Computed values

With DFT (PBEsol), we obtain for Ta3W2C5 (R-3m) (remark: without LO-TO splitting) an ω_max(Γ) of 691 1/cm.
With PET-OMat-S (machine-learned potential), we obtain for Fe2CoPtNi8 (Amm2, No. 38) (remark: without LO-TO splitting) an ω_max(Γ) of 272 1/cm.
Calculations on RbKCa2F6 (Fm-3m) (+1% uniaxial strain along [001]) with WC (remark: doubtful) yield an orientationally averaged effective hole mass (harmonic average) of 3.587 m_e.
With DFT (PBE), we obtain for La2CrAlO6 (R-3) an effective mass of electrons of 1.71 m_e.
Calculations on GeBr4 (P2_1/c, No. 14) (at 2 gigapascals) with DFT (LDA) (remark: doubtful) yield an effective mass of electrons of 0.90 m_e.
With DFT (PBE), we obtain for SrAg2Si2 (I4/mmm) (at 3 GPa) a lattice parameter a of 4.354 Å, a lattice parameter c of 10.42 Å, a crystallographic density Dx of 6.043 g cm⁻³, a mean nearest-neighbour distance of 2.631 Å, a shortest Ag–neighbor distance in the first coordination shell of 2.614 Å and a d_max from Ag to its first coordination shell of 2.614 Å. As measured, SrAg2Si2 (ThCr2Si2 type, I4/mmm) at ambient pressure has a = 4.38, c = 10.48 Å (X-ray diffraction) and a density of 5.94 g/cm³ (X-ray density, X-ray diffraction).
With DFT (PBEsol), we obtain for InBAlN3 (P3m1, No. 156) a V/N of 10.5 Å3/atom.
With DFT (PBEsol), we obtain for rutile TiO2 (P42/mnm) (-0.75% biaxial strain in the (001) plane) a lowest Γ-point phonon frequency excluding acoustic modes (imaginary reported as negative) of 91.81 1/cm.
With DFT (PBEsol), we obtain for ordered W0.5Mo0.5O3 (P4mm, No. 99) (-2% equibiaxial strain in (001)) a V/N of 13.7 Å3/atom.
With DFT (PBEsol), we obtain for ordered Ga0.25Al0.75N (Pm, No. 6) (ε_[100] = +1.2%, uniaxial) a strain energy of 1.452 meV atom⁻¹ and a stress along the uniaxial loading direction (positive for tension) of 3.709 GPa.
Calculations on a sheet of GeSe with DFT (PBE) yield an electron affinity χ of 3.39 eV.
Calculations on Au2NiAg (F-43m, No. 216) (at 10 gigapascals) with DFT (PBE) yield an average Fermi velocity of 5.895 10⁵ m/s.
Calculations on TiMoN2 (P-6m2, No. 187) (at the lattice parameters of HfMoN2) with DFT (PBE) yield a basal-plane ρλ of 9.528 10⁻¹⁶ Ω m² and a product of resistivity and electron mean free path along the c direction of 12.49 10⁻¹⁶ Ω m².
With DFT (PBE), we obtain for KNaGeF6 (F-43m, No. 216) (remark: without LO-TO splitting) an ω_max(Γ) of 602 1/cm.
With MACE-MPA-0 (machine-learned potential), we obtain for WHf3O8 (C2/m, No. 12) (remark: without LO-TO splitting) an ω_max(Γ) of 706 1/cm.
With DFT (PBEsol), we obtain for Cr2Te3 (R-3, No. 148) (+0.5% equibiaxial strain in (11-20)) a magnetic moment per atom of 1.21 Bohr magnetons per atom. In the lab, unstrained Cr2Te3 (P-31c) shows a net moment of 0.8 μB/atom (from magnetisation measurements).